Calculated properties

formula	symmetry	system	functional	remark	result	expt.
orthorhombic RhCu3Ag2	#38	-	BEEF-vdW	-	density of states within about 0.2 eV of the Fermi level 0.350 states/eV per atom	-
FeAl	Pm-3m	-	PBEsol+DMFT	-	largest lasting moment of a d shell in the paramagnet 0.570 μB; largest instantaneous moment of a d shell 1.726 μB; mass enhancement of the quasiparticles 1.700	-
tetragonal MgFeRh4Al2	#123	-	r2SCAN+rVV10	-	density of states within about 0.2 eV of the Fermi level 0.172 states/eV per atom; spin polarisation near the Fermi level 3.03 %; largest spin moment on one atom 3.434 μB	-
monoclinic C8H6Te2	#14	at 1 GPa	rVV10	doubtful	mean electron effective mass 1.76 m_e	-
Pb3Zn2S5	I-4m2	-	r2SCAN	-	volume 27.9 Å³/atom	-
Ga3B3As4Bi2	P3m1	+4.5% uniaxial strain along [11-20]	PET-OMAD-S (machine-learned potential)	-	volume 20.8 Å³/atom	-
monoclinic Hg3Bi3Te5Se	#8	-	r2SCAN	doubtful: the cells may differ in a second way, such as a distortion that only some of them made, so their differences needn't come from the stated change	volume 31.8 Å³/atom	-
tetragonal TaCu	#129	-	r2SCAN+rVV10	-	density of states within about 0.2 eV of the Fermi level 0.731 states/eV per atom; mean Fermi velocity 4.667 10⁵ m/s	-
monoclinic BaAl4O7	#15	+1.2% uniaxial strain along [001]	PBEsol	-	calculated smallest direct gap 3.728 eV	-
monoclinic Mn5Co2Ni5	#12	-	PBEsol	doubtful	density 8.744 g/cm³; mean distance to the nearest neighbour 2.430 Å; lattice constant a 10.69 Å; lattice constant b 3.569 Å; lattice constant c 7.671 Å; β of the conventional cell 117.1 °	-
orthorhombic Au3AsO6	#65	-	SevenNet-l3i5 (machine-learned potential)	-	formation energy -0.11 eV/atom	-
tetragonal platinum monosulfide	#131	-1.5% biaxial strain in the (001) plane	PET-OMAD-S (machine-learned potential)	-	energy relative to the unstrained cell 3.507 meV/atom; mean in-plane stress, positive in tension -2.010 GPa	-
triclinic C22H12S4	#2	at 2 GPa	r2SCAN+D3(BJ)	doubtful: the cell isn't fully relaxed	volume 9.7 Å³/atom	C22H12S4 (P-1) at ambient pressure: volume = 10.92 Å³/atom (93 K, diffraction)
LaInH6	R-3m	-	vdW-DF3-opt1	-	density of states within about 0.2 eV of the Fermi level 0.138 states/eV per atom	-
B20 CoGe	P213	-2.4% biaxial strain in the (001) plane	PBEsol	-	calculated band gap 0.00 eV	unstrained CoGe (P213): band gap = 0 eV (metallic, no gap)
trigonal Hf3C2	#164	-	r2SCAN	-	density 12.50 g/cm³; mean distance to the nearest neighbour 2.256 Å; lattice constant a 3.293 Å; lattice constant c 7.914 Å; mean distance from the Hf site to its first shell of neighbours 2.290 Å	-
CsInMo2O8	P-3m1	+2.4% uniaxial strain along [11-20]	r2SCAN	-	energy relative to the unstrained cell 2.021 meV/atom; uniaxial stress, positive in tension 1.438 GPa	-
orthorhombic NaGaSTe	#46	at 4.5 GPa	HSE06	-	calculated band gap 2.04 eV	-
tetragonal Zn2HgS2Te	#119	-	Stillinger-Weber (force field)	-	bulk modulus 81 GPa	-
Ta4IrCu3	Pmmm	+2.25% uniaxial strain along [010]	HISS+SOC	-	calculated band gap 0.00 eV	-
orthorhombic Cs4AuH3	#69	Fmmm order	PBEsol	-	formation energy -0.16 eV/atom	-
orthorhombic Fe4Co3PdB4	#38	+5.4% shear strain between [100] and [010]	r2SCAN	-	net magnetic moment 1.11 μB/atom	-
tetragonal LaRuCoSi2	#119	-	PBEsol	-	lowest optical phonon at the zone centre (negative if imaginary) 138.8 cm⁻¹	-
cubic TaCo4Au	#216	-	PBEsol+SOC	-	density of states within about 0.2 eV of the Fermi level 1.474 states/eV per atom; largest spin moment on one atom 0.783 μB; largest orbital moment on one atom, in size 0.055 μB	-
monoclinic In2AlBN4	#6	-	PBEsol	-	volume 11.4 Å³/atom	-
trigonal Ge2Sn4Se5Te	#156	+3% shear strain between [1-100] and [11-20]	PBEsol	-	energy relative to the unstrained cell 2.432 meV/atom; shear stress 0.984 GPa	-
tetragonal RbLiCdSe2	#119	-	r2SCAN	-	formation energy -1.22 eV/atom	-
cubic Co3BSn	#221	+0.75% shear strain between [001] and [110]	LAK	-	density of states within about 0.2 eV of the Fermi level 0.745 states/eV per atom; energy relative to the unstrained cell 0.121 meV/atom; shear stress 0.455 GPa	-
monoclinic Ga4As3F3	#8	-	WC	-	mean electron effective mass 0.07 m_e	-
tetragonal Ti2Co3Ni2Al3	#99	at 8 GPa	AM05	-	net magnetic moment 0.00 μB/atom	-
L10 NiPt	#123	-	v2-sregTM	-	net magnetic moment 0.56 μB/atom	Ni0.5Pt0.5 (alloy, Fm-3m): saturation moment per atom = 0.22 μB (average moment per atom)
Mg2Lu2Pt3	R-3m	-	PBEsol	-	formation energy -0.95 eV/atom	-